crystal  space group  case  method  remark  result  expt.
orthorhombic As$_3$Ba$_2$Li$_4$P  Amm2, no. 38  -  PET-OMAD-S (machine-learned potential)  -  bulk modulus 41 GPa  -
(10$\bar{1}$1) rhombohedral Mo$_6$Ni$_7$ surface  R$\bar{3}$m, no. 166  12.1 Å thick film  hybrid DFT (HSE06)  doubtful: it includes the strain energy of another functional's geometry  surface energy 2.9 J/m²  -
ilmenite-type zinc metastannate  -  selenium-for-tin substitution (SeSn), 1/8 substitution  DFT (PBEsol)  doubtful: this method may have relaxed the cell to another structure than the given one  computed widest gap near the Fermi level 1.347 eV; computed gap between filled and empty levels 1.347 eV  undoped ZnSnO3 (R-3): optical gap = 3.7 eV (at an unstated temperature, by optical absorption)
(0001) hexagonal Ba$_3$CaSr$_3$ surface  P6$_3$/m, no. 176  6.9 Å thick film  vdW-DF-cx  doubtful  work function 0.8 eV  -
trigonal Ca$_2$CdO$_3$  P$\bar{3}$m1, no. 164  -  hybrid DFT (HSE06)  -  computed band gap 3.9 eV  -
(010) monoclinic PbSSeSn surface  Cm, no. 8  12.6 Å thick film  DFT (r2SCAN)  -  ionization potential 4.8 eV  -
rhombohedral Hf$_2$S$_3$  R$\bar{3}$, no. 148  neutral hydrogen interstitial defect (H$_\text{i}$), supercell size: 30 atoms  r2SCAN+SOC  -  density of states within about 0.4 eV of the Fermi level 0.339 states/eV per atom  -
hexagonal BaNi$_2$Si  P6$_3$/mmc, no. 194  neutral missing silicon atom (VSi), 32-atom host supercell, chemical potentials taken from the elemental phases  DFT (PBEsol)  -  formation energy 3.6 eV  -
Cu2SnS3  Imm2  (010) surface, 5.7 Å film  DFT (r2SCAN)  -  ionization potential 5.2 eV  Cu2SnS3 (Cc): ionisation energy = 5.18 eV (powder, photoemission yield spectroscopy)
SrYPb6  Fm-3m  -  OFR2  -  formation energy -0.4 eV per atom  -
(100) tetragonal BaPtZn$_3$ surface  I4mm, no. 107  8.8 Å thick film  HSEsol+SOC  doubtful: the cells may differ in a second way, such as a distortion that only some of them made, so their differences needn't come from the stated change  work function 2.5 eV  -
(010) monoclinic Au$_4$Cu$_2$Zn$_3$ surface  C2/m, no. 12  7.6 Å thick film  DFT (r2SCAN)  -  mean distance to the nearest neighbour 2.600 Å; distance between the film's outermost nuclei 5.792 Å; shortest distance between two atoms 2.549 Å  -